lithium calcium germanate(100) slab (I4̄2m, #121), 7.7 Å thick layer | HSE06@PBE | conduction band minimum below the vacuum level: 3.23 eV
chalcopyrite copper indium sulfide(110) slab (I4̄2d, #122), 5.9 Å thick layer | PBE | conduction band minimum below the vacuum level: 4.31 eV [expt.: CuInS2 (chalcopyrite, I-42d): electron affinity = 4.04 eV]
GaLiSSe(100) slab (Pmn2₁, #31), 9.7 Å thick layer | PBEsol | conduction band minimum below the vacuum level: 3.83 eV
aluminum antimonide(110) slab, 6.6 Å thick layer | r2SCAN | conduction band minimum below the vacuum level: 4.87 eV [expt.: electron affinity = 3.65 eV (single crystal, (110) face, photoelectric threshold minus gap)]
Ge₅Si(010) slab (Imm2, #44), 18.2-Å-thick slab passivated with hydrogen | PBE | conduction band minimum below the vacuum level: 3.89 eV
BaCl2, (10-10) film, about 14 Å thick | PBEsol | conduction band minimum below the vacuum level: 2.26 eV
MgZnTe2 (Pmc21), (110) surface, 7.8 Å film | LDA | conduction band minimum below the vacuum level: 3.76 eV
4H-silicon carbide(101̄0) slab, 8.0-Å-thick slab passivated with hydrogen | PBE0@PBE | conduction band minimum below the vacuum level: 1.57 eV
beta-Y2Si2O7 (C2/m), (110) surface, 16.1 Å film | LDA | conduction band minimum below the vacuum level: 2.27 eV
BaHfO₆SrZr(100) slab (I4̄, #82), 5.9 Å thick layer | PBEsol | conduction band minimum below the vacuum level: 1.40 eV
O₄SeSn, 2D slab | PBE0@PBE | conduction band minimum below the vacuum level: 3.47 eV
zinc(II) selenide, (110) slab, slab thickness of about 8 Å | PBEsol | conduction band minimum below the vacuum level: 3.78 eV
AsGaIn₂Sb₂(010) slab (Imm2, #44), 20.2 Å thick layer | RPBE | conduction band minimum below the vacuum level: 4.29 eV
Cd₄S₂Se₃Zn(100) slab (Imm2, #44), 4.2 Å thick layer | PBEsol | conduction band minimum below the vacuum level: 3.77 eV
alpha-quartz GeO2 (P3221), (0001) surface, 5.7 Å film | PBE+D3 | conduction band minimum below the vacuum level: 6.25 eV
HfS₄Zr (P2/m, #10), 2D slab, 1 monolayer | LDA | conduction band minimum below the vacuum level: 5.56 eV
Br₄TlY(010) slab (Cmmm, #65), 5.2 Å thick layer | PBE | conduction band minimum below the vacuum level: 3.10 eV
monoclinic indium monoselenide, 2D slab, 3 layers thick | rev-vdW-DF2 | conduction band minimum below the vacuum level: 4.37 eV [expt.: InSe (layered, R3m): electron affinity = 4.45 eV (few layers)]
InN₂Sc(112̄0) slab (P3m1, #156), 7.1 Å thick layer | PBEsol | conduction band minimum below the vacuum level: 3.29 eV
GeSc₂SeTe₃(010) slab (Imm2, #44), 11.6 Å thick layer | HSE06 | conduction band minimum below the vacuum level: 3.87 eV
C₇Si(112̄0) slab (P3m1, #156), 6.6 Å thick layer | HSE06 (remark: doubtful: the step to a band edge, which was taken from another method's bands, may not hold here) | conduction band minimum below the vacuum level: 5.12 eV
B1 yttrium mononitride(001) slab, 12.3 Å thick layer | PBE | conduction band minimum below the vacuum level: 2.99 eV
calcium hydride(110) slab (Fm3̄m, #225), 11.4 Å thick layer | r2SCAN | conduction band minimum below the vacuum level: 1.95 eV
magnesia(001) slab, 12.7 Å thick layer | HSEsol | conduction band minimum below the vacuum level: 1.44 eV [expt.: MgO (Fm-3m): electron affinity = 1 eV]
tungsten disulphide (P6₃/mmc, #194), 2D slab, 3 layers thick | HSE06 | conduction band minimum below the vacuum level: 3.82 eV [expt.: WS2 (R3m): electron affinity = 3.62 eV (film, 1 layer, inverse photoemission with UPS)]
β-silicon nitride(0001) slab, 7.3 Å thick layer | PBE | conduction band minimum below the vacuum level: 3.84 eV [expt.: Si3N4 (amorphous): electron affinity = 2 eV]
PtS (P42/mmc), (101) surface, 18.3 Å film | RPBE | conduction band minimum below the vacuum level: 4.96 eV
As₆GaIn₅(010) slab (Cm, #8), 13.0 Å thick layer | r2SCAN | conduction band minimum below the vacuum level: 4.30 eV
CuPt-ordered AlInP₂(112̄0) slab (R3m, #160), 8.1 Å thick layer | PBE | conduction band minimum below the vacuum level: 4.02 eV
GeSi₃(100) slab (C2, #5), 10.1-Å-thick slab passivated with hydrogen | PBE | conduction band minimum below the vacuum level: 3.90 eV
Ga5As4Sb (Cm), (010) surface, 8.1 Å film | HSE06@PBE | conduction band minimum below the vacuum level: 3.71 eV
lutetium tantalate(001) slab (P2/c, #13), 7.9 Å thick layer | PBEsol | conduction band minimum below the vacuum level: 3.23 eV